AsNaSe<sub>2</sub> (No. 15) / HSE06 / calculated smallest valence-to-conduction band separation at the same k-point: 1.77 eV; vs measured: AsNaSe2 (gamma, monoclinic Pc): band gap = 1.87 eV (powder, 300 K, diffuse reflectance)
potassium beryllium hydride K<sub>2</sub>Be<sub>5</sub>H<sub>12</sub> (No. 5) / r²SCAN / formation energy from the elements: -0.2 eV atom⁻¹
titanium cadmium boride Ti<sub>2</sub>Cd<sub>7</sub>B<sub>2</sub> (No. 187) / r²SCAN / modulus of rigidity (G): 29 GPa / Young's modulus (Y): 75 GPa
cesium lanthanum oxide CsLaO<sub>2</sub> (No. 194) / PBE / formation energy from the elements: -2.6 eV atom⁻¹
Cu2PdI4 (I4/m, tetragonal) / r2SCAN+rVV10 / ρ: 5.78 g/cm³ / E<sub>coh</sub> per atom: 2.81 eV atom⁻¹
HfNCl (P3m1) / HSE06 / calculated VBM–CBM gap: 4.7 eV; vs measured: HfNCl (β, R-3m): band gap = 3.5 eV (indirect, approximate)
CsFe2OCl5 (P4/mmm) / r2SCAN+U+rVV10 / calculated smallest valence-to-conduction band separation at the same k-point: 2.14 eV
Sm2O3 (C2/m) / HSE06 (remark: 4f moments left out) / magnetic moment per atom: 0.0 μ_B/atom
hafnium tantalum oxide Hf<sub>4</sub>Ta<sub>2</sub>O<sub>13</sub> (No. 2) / r²SCAN / calculated smallest valence-to-conduction band separation at the same k-point: 4.00 eV
CdI2-type Cl<sub>2</sub>Fe / r2SCAN+rVV10 / ρ: 3.33 g/cm³ / E<sub>hull</sub> (compound itself excluded from the hull): -96 meV atom⁻¹ / E<sub>coh</sub> per atom: 3.66 eV atom⁻¹; vs measured: Cl2Fe (R-3m): cohesive energy = 234 kcal/mol, or 3.38 eV per atom (298 K); Cl2Fe (hexagonal, R-3m): density = 3.16 g/cm³ (298 K)
La2Mn2Si2C (C2/m) / r²SCAN / ρ: 5.75 g/cm³ / E<sub>coh</sub> per atom: 5.02 eV atom⁻¹ / DOS at E<sub>F</sub>: 0.169 per eV per atom
vanadium molybdenum oxide VMo<sub>3</sub>O<sub>6</sub> (No. 146) / r2SCAN+U / mean atomic volume: 12 Å^3/atom
sodium cobalt oxide Na<sub>4</sub>CoO<sub>4</sub> (No. 63) / r²SCAN / ρ: 2.90 g/cm³ / E<sub>coh</sub> per atom: 3.71 eV atom⁻¹; vs measured: Na4CoO4 (triclinic, P-1): density = 2.87 g/cm³ (directly measured, not X-ray density)
lithium copper niobium bromide LiCuNbBr<sub>7</sub> (No. 5) / HSE06 / calculated VBM–CBM gap: 1.0 eV
Eu<sub>2</sub>CoAl<sub>6</sub> intermetallic (No. 225) / PBE / magnetic moment per atom: 0.0 μ_B/atom
B<sub>2</sub>CrF<sub>8</sub>Hg (No. 2) / r2SCAN+rVV10 / mean atomic volume: 14 Å^3/atom
cubic Laves phase Mg<sub>2</sub>Nd / PBE / modulus of rigidity (G): 19 GPa / Young's modulus (Y): 48 GPa
Fe2SiO4F (C2/m) / r2SCAN+U / calculated VBM–CBM gap: 1.6 eV
Ba2Zr3O8 (C2/m) / HSE06 / calculated smallest valence-to-conduction band separation at the same k-point: 5.70 eV
barium lanthanum protactinium oxide Ba<sub>2</sub>LaPaO<sub>6</sub> (No. 225) / HSE06 / formation energy from the elements: -3.3 eV atom⁻¹
lithium strontium calcium nitride Li<sub>2</sub>SrCaN<sub>2</sub> (No. 115) / r²SCAN / ρ: 2.83 g/cm³ / E<sub>hull</sub> (compound itself excluded from the hull): 4 meV atom⁻¹ / E<sub>coh</sub> per atom: 3.46 eV atom⁻¹
cesium thallium bromide CsTl<sub>4</sub>Br<sub>5</sub> (No. 12) / HSE06 / calculated VBM–CBM gap: 3.1 eV
La2ScAlO6 (I4/m) / PBE / formation energy from the elements: -3.4 eV atom⁻¹
RbMn3ScTe5 (P21) / r2SCAN+rVV10 / highest magnetic moment on any atom: 4.39 Bohr magnetons / saturation magnetization: 0.00 T / energy of the lowest non-ferromagnetic order relative to the ferromagnetic state: -110 meV per magnetic atom